Calculated properties

Q: What does DFT (r2SCAN) give for MoO₄Sn in P2₁3 (+1.5% biaxial strain in the (001) plane)?
A: The calculated VBM–CBM gap is 3.3 eV.

Task: estimate the DFT (PBEsol) result for Nb₃PtTa in Cm.
Answer: formation enthalpy -0.2 eV/atom

Q: What does DFT (PBEsol) give for SSe₂TeZn₄ in Cm?
A: The electron effective mass m* is 0.11 mₑ.

Task: estimate the DFT (LDA) result for calcium monoaluminate in P2₁/m.
Answer: atomic volume 10 A^3/atom
In experiments on CaAl2O4 (P21/c), the volume is 12.76 Å³/atom (diffraction).